Calculated properties

PBE0 gives SnGe4SiN8 [C2/m] a calculated widest gap near the Fermi level of 3.562 eV and a calculated gap between filled and empty levels of 3.562 eV.
r²SCAN+rVV10 gives As substituting for S (site 2 of 2) in In3GaSe2S2 [P3m1] (1 in 8) (remark: doubtful: the moment doesn't fit the electron count, so bands are partly filled on this k-mesh) a calculated widest gap near the Fermi level of 0.493 eV and a calculated gap between filled and empty levels of 0.000 eV.
DFT (PBE) predicts that a neutral Pd-on-Te antisite in Pd2TeSe3 [P21] (24-atom cell) has a calculated widest gap near the Fermi level of 0.226 eV and a calculated gap between filled and empty levels of 0.226 eV.
DFT-LDA predicts that monoclinic ordered Mg0.5Zn0.5O [Cm, No. 8] (ε_biaxial = -2%, strain plane (10-10)) (remark: doubtful) has a calculated widest gap near the Fermi level of 1.908 eV and a calculated gap between filled and empty levels of 1.908 eV. Measurements on Mg0.5Zn0.5O (alloy) find a band gap of 4.5 eV (film, metastable solid solution).
HSE06 hybrid DFT gives α-bismuth(III) selenide a calculated widest gap near the Fermi level of 0.578 eV and a calculated gap between filled and empty levels of 0.578 eV. When Bi2Se3 (R-3m) is measured, the band gap is 0.2 eV (trigonal layered, optical measurement).
r2SCAN meta-GGA predicts that trigonal Mg2Cd4Se3Te3 [P3m1, No. 156] has a calculated widest gap near the Fermi level of 1.115 eV and a calculated gap between filled and empty levels of 1.115 eV.
DFT-LDA gives hexagonal AuAlS2 [P63/mmc, No. 194] a calculated widest gap near the Fermi level of 1.289 eV and a calculated gap between filled and empty levels of 1.289 eV.
HSE06+D3(BJ) gives substitutional As on the S site (site 6 of 7) in trigonal ordered SnS1.4Se0.6 [P3m1, No. 156] (4.76% As substitution) (remark: doubtful: differences from other cells or methods may come from unequal k-meshes, smearings or other settings) a calculated widest gap near the Fermi level of 0.350 eV, a calculated gap between filled and empty levels of 0.350 eV, a net spin moment of the cell of 1 μB and a largest spin moment on one atom of 0.251 μB. In the lab, undoped SnS1.4Se0.6 (alloy, P-3m1) shows a band gap of 1.8 eV (indirect absorption edge at 5-300 K).